Simulation summary

TaWMo₂Se₈ (Imm2), Nb_Mo, on 1 of 4 sublattice sites by LDA (remark: doubtful: the cells may differ in a second way, such as a distortion that only some of them made, so their differences needn't come from the stated change) → mean density of states in a window of roughly ±0.4 eV centred on EF 0.447 states/eV per atom
NaLaC₂O₆ (Pmc2₁), B_C (site 1 of 2), on 1 of 8 sublattice sites by GGA-PBEsol (remark: doubtful: the moment doesn't fit the electron count, so bands are partly filled on this k-mesh) → net magnetic moment of the simulation cell (spin only) 0.521 Bohr magnetons, highest spin moment of any atom 0.051 Bohr magnetons
ScRh₄ (I4/m), (1 1 0) face, 12.9 Å thick by HSE (remark: doubtful: it includes the strain energy of another functional's geometry) → surface energy per unit area 2.58 J/m^2
Ca₄Zr₃TaN₈ (R3̄m), As_N (next to 3 Ca and 3 Zr), on 1 of 16 sublattice sites by LDA → mean density of states in a window of roughly ±0.4 eV centred on EF 0.144 states/eV per atom
Ag₄Cu (Pmmm), (1 1 0) face, 6.8 Å thick by GGA-PBEsol → work function Φ 4.65 eV
V₃Mn₂Co (P4/mmm), Va_Mn⁰, 24-site supercell, all Δμ = 0 relative to the elemental phases by MACE-MPA-0 (machine-learned potential) → E_form 2.66 eV
Pb2O3 (Pnma), (001) surface, 8.8 Å film by GGA-PBEsol → electron affinity 4.38 eV
NpNi₂Si₂ (I4/mmm), Al_Si, on 1 of 16 sublattice sites by GGA-PBEsol → unit cell dimension a 3.875 Å, length of lattice vector c 9.644 Å, average bond length at the dopant site (5 nearest neighbors) 2.369 Å, relative change in volume per atom 0.668 %
MgNi₃F₈ (R3̄m) by r2SCAN+rVV10 → formation energy -2.59 eV per atom
W₂TiVO₈ (Imm2) by N12 → mean density of states in a window of roughly ±0.4 eV centred on EF 0.526 states/eV per atom
CuP₂BiSe₆ (R3̄) by r2SCAN+D3(BJ) → theoretical VBM–CBM gap 1.49 eV [experimental value: CuP2BiSe6 (P-31c): band gap 1.2 eV (powder, 295 K, diffuse reflectance)]
1T-titanium ditelluride, Bi_Ti, on 1 of 9 sublattice sites by optB88-vdW → mean density of states in a window of roughly ±0.4 eV centred on EF 0.513 states/eV per atom
Cd₅ZnS₄Se₂ (Cm) by HSE12 → theoretical width of the largest electronic gap close to EF 2.291 eV, theoretical gap between the highest occupied and lowest unoccupied levels 2.291 eV
Cu₅Ge (C2/m) by HSE12s → mean density of states in a window of roughly ±0.2 eV centred on EF 0.213 states/eV per atom
AgCd2AlS4 (I-42m) by CAM-B3LYP → volume 23.6 Å3/atom
In₇As₅Sb₂ (I4̄m2), v_In⁰ (site 4 of 4), 28-atom supercell by LDA → theoretical gap between the highest occupied and lowest unoccupied levels 0.000 eV
RhCo₂Pt (P4/mmm), v_Rh⁰, 32-site supercell, all Δμ = 0 relative to the elemental phases by r²SCAN → E_form 1.73 eV
Mg₂ZrPt₉ (P4/mmm), Pd_Pt (site 1 of 4), on 1 of 18 sublattice sites by r²SCAN → unit cell dimension a 3.968 Å, length of lattice vector c 11.81 Å, average bond length at the dopant site (12 nearest neighbors) 2.816 Å, relative change in volume per atom -0.096 %
Ba₂PdZn₄Ge₃ (C222), Ga_Zn (site 3 of 3), on 1 of 12 sublattice sites by GGA-PBEsol → substitutional energy -0.28 eV
MgSc₅Pt₄ (P4/mmm), v_Sc⁰ (site 2 of 3), 40-site supercell, all Δμ = 0 relative to the elemental phases by GGA-PBEsol (remark: doubtful: a label or description may not fit the structure that was computed) → E_form 1.88 eV
LiBr, (11-20) film, about 8 Å thick, with F for the outermost Br by PBEsol+D3(BJ) → ionization energy 6.35 eV
Rb₂Ag₂CdHgSe₄ (C222) by GGA-PBEsol → formation energy -0.57 eV per atom
PdTeI (P42/mmc), S substituting for Te, 1 in 8 by PBEsol+DMFT → maximum dynamically screened moment of a d shell in the paramagnetic state 0.025 Bohr magnetons, largest instantaneous d-shell magnetic moment 0.798 Bohr magnetons
YNi₁₁Si (C2/m), Y_Ni⁰ (next to 12 Ni, 1 Si and 1 Y), 26-atom supercell by LDA → mean density of states in a window of roughly ±0.4 eV centred on EF 1.239 states/eV per atom, net magnetic moment of the simulation cell (spin only) 0.024 Bohr magnetons, highest spin moment of any atom 0.002 Bohr magnetons
PbS₂ (lead(IV) sulfide) (Pnnm), (0 1 0) face, 10.5 Å thick by HSE → theoretical VBM–CBM gap 1.41 eV
TiTaSi (P31m), Sb_Si (6-fold site), on 1 of 9 sublattice sites by HSE (remark: doubtful: the average over energy may be far from the value at the Fermi level itself, and can even change the other way) → mean density of states in a window of roughly ±0.4 eV centred on EF 0.578 states/eV per atom
Co2Pd2Ni5, (100) film, about 10 Å thick (on the ordered crystal's own axes) by HSE → mean density of states in a window of roughly ±0.2 eV centred on EF 0.238 states/eV per atom, spin polarisation near the Fermi level -14.04 %, highest spin moment of any atom 2.506 Bohr magnetons
LiRaAgAs₂ (I4̄m2), Pb_As, on 1 of 10 sublattice sites by PET-MAD-S 1.6 (machine-learned potential) → substitutional energy 1.34 eV
In₄SiCS₂ (I4̄2m) by PBEsol+D3 → volume 22.9 Å3/atom
IrCoPtAl (P4mm), (1 1 0) face, 7.8 Å thick by LDA → total magnetic moment per atom 0.55 μ_B/atom
Pb₂CdSeTe₂ (P3m1) by GGA-PBEsol → theoretical VBM–CBM gap 0.19 eV
CaPb (P4/mmm), (1 1 0) face, 5.0 Å thick by GGA-PBEsol → work function Φ 2.77 eV